First-principles data

Q: What does r2SCAN meta-GGA give for Zn4MgSeTe4 (Imm2, no. 44) (under uniaxial strain of +2.4% in the [001] direction)?
A: The unit-cell parameter a is 4.272 Å, the b lattice parameter is 4.274 Å, the c-axis lattice parameter is 31.23 Å, the volumetric mass density is 5.098 g/cm³, the ⟨d_NN⟩ is 2.623 Å and the shortest Zn–neighbor distance in the first coordination shell is 2.523 Å.

Task: estimate the MACE-MPA-0+D3(BJ) (machine-learned potential) result for PtS2 (R-3m) (-3.6% biaxial strain in the (0001) plane).
Answer: strain energy per atom 29.57 meV per atom and mean in-plane stress σ_∥ (positive = tensile) -7.167 GPa

Q: What does MACE-MPA-0+D3(BJ) (machine-learned potential) give for hafnium monosulfide (I4_1md, no. 109) (under biaxial strain of -2% in the (001) plane)?
A: The atomic volume is 16 Å³/atom.

Task: estimate the PET-OMAD-S (machine-learned potential) result for Zr2CO (R3m, no. 160) (remark: without LO-TO splitting).
Answer: highest optical phonon frequency at Γ 645 cm-1

Q: What does DFT (PBEsol) give for AgLi4Br5 (R3m, no. 160)?
A: The lowest optical phonon frequency at Γ (imaginary shown as negative) is 17.10 cm-1, the average ε_∞ is 3.150, the n_avg (long-wavelength limit, mean over directions) is 1.775 and the extraordinary minus ordinary refractive index is -0.015.

Task: estimate the GFN1-xTB (tight binding) result for Sn4GeSi3 (R3m, no. 160).
Answer: atomic volume 28 Å³/atom

Task: estimate the r²SCAN+D3(BJ)-ATM result for GaBiO3 (Cm, no. 8).
Answer: atomic volume 13 Å³/atom

Q: What does DFT (PBEsol) give for Ta2TiSiC4 (P3m1, no. 156)?
A: The formation energy from the elements is 0.0 eV per atom.

Task: estimate the HSE06 hybrid DFT result for KBTiO4 (I-4, no. 82).
Answer: calculated E_g 5.8 eV

Task: estimate the HSE06 hybrid DFT result for TlNaSSe (I2_12_12_1, no. 24).
Answer: calculated minimum direct band gap 1.757 eV

Q: What does DFT (PBEsol) give for Au2ScHgSi2 (P-6m2, no. 187) (under biaxial strain of +1.5% in the (0001) plane)?
A: The atomic volume is 18 Å³/atom.

Task: estimate the HSE06 hybrid DFT result for manganese gallium selenide (I-4, no. 82) (under biaxial strain of -3.6% in the (001) plane, other dimensions fixed).
Answer: calculated E_g 2.4 eV
As measured, MnGa2Se4 (I-4) has an optical gap of 2.5 eV (at 298 K, from a Tauc plot of absorption, on a single crystal).

Task: estimate the PBEsol+U result for ZnBe4Se5 (R3m, no. 160).
Answer: atomic volume 18 Å³/atom

Q: What does DFT (PBEsol) give for GeSi6C (R3m, no. 160)?
A: The lowest optical phonon frequency at Γ (imaginary shown as negative) is 82.72 cm-1.

Task: estimate the PET-MAD-S 1.6 (machine-learned potential) result for VScB4 (P6/mmm, no. 191) (remark: without LO-TO splitting).
Answer: highest optical phonon frequency at Γ 755 cm-1

Task: estimate the BEEF-vdW result for IrCrTa2 (P4/mmm, no. 123).
Answer: lowest optical phonon frequency at Γ (imaginary shown as negative) 107.5 cm-1

Task: estimate the optB88-vdW result for TiPdGe (P-62m).
Answer: near-Fermi-level density of states (DOS, window half-width ≈ 0.2 eV) 0.472 states/eV per atom

Q: What does rSCAN give for W3ZrO8 (P1, no. 1)?
A: The calculated E_g is 0.0 eV.

Task: estimate the r2SCAN meta-GGA result for PbAu2BaTe4 (I222, no. 23).
Answer: lowest optical phonon frequency at Γ (imaginary shown as negative) 19.16 cm-1

Q: What does DFT (PBEsol) give for Mo4RuNb3 (P4/mmm, no. 123)?
A: The atomic volume is 16 Å³/atom.

Q: What does r2SCAN meta-GGA give for VRb2Cl3F (Immm, no. 71) (remark: not the ground state)?
A: The net magnetic moment μ is 0.4 Bohr magnetons per atom.

Task: estimate the r2SCAN meta-GGA result for BiLuO3 (R-3, no. 148) (remark: doubtful).
Answer: c-axis lattice parameter 14.68 Å

Task: estimate the r²SCAN+rVV10 result for epsilon-indium sulfide (applied [0001]–[1-100] shear of +3%).
Answer: calculated minimum direct band gap 1.323 eV
Measurements on unstrained In2S3 (β, I41/amd) find a smallest direct gap of 2.0 eV (300 K, optical).

Task: estimate the MACE-MPA-0 (machine-learned potential) result for Ga2B2AsSb3 (R3m, no. 160).
Answer: atomic volume 22 Å³/atom

Task: estimate the r²SCAN+D3(BJ)-ATM result for ZrAg2KCsS4 (P2, no. 3) (under biaxial strain of +2.4% in the (010) plane).
Answer: strain energy per atom 5.407 meV per atom and mean in-plane stress σ_∥ (positive = tensile) 1.239 GPa

Q: What does PET-OMAD-S (machine-learned potential) give for MgBa2SeO6 (Fm-3m, no. 225)?
A: The lowest optical phonon frequency at Γ (imaginary shown as negative) is 130.9 cm-1, the average κ_L at 300 K is 7.936 W/mK and the orientation-averaged phonon thermal conductivity at 300 K for isotopically pure material is 8.030 W/mK.

Q: What does DFT (PBEsol) give for Sc2AsS (R-3m, no. 166)?
A: The Debye temperature from elastic wave velocities is 475.6 K.

Q: What does r2SCAN meta-GGA give for BaHSCl (P6_3mc, no. 186)?
A: The low-frequency dielectric constant is 8.

Task: estimate the DFT (PBEsol) result for scheelite-type lutetium orthovanadate (I4_1/a, no. 88) (remark: without LO-TO splitting).
Answer: highest optical phonon frequency at Γ 827 cm-1
Measurements on LuVO4 (I41/a) find a highest zone-centre phonon of 830 cm⁻¹ (Raman).

Q: What does DFT (PBEsol) give for defect zinc-blende Si3P4 (remark: without LO-TO splitting)?
A: The highest optical phonon frequency at Γ is 507 cm-1.
Measurements on Si3P4 (P-43m) find a highest zone-centre phonon of 494 cm⁻¹ (nanostructure, infrared absorption).

Q: What does DFT (PBEsol) give for WNbTiN3 (P-6, no. 174)?
A: The atomic volume is 10 Å³/atom.

Task: estimate the vdW-DF result for AuV5 (Cmmm, no. 65).
Answer: atomic volume 15 Å³/atom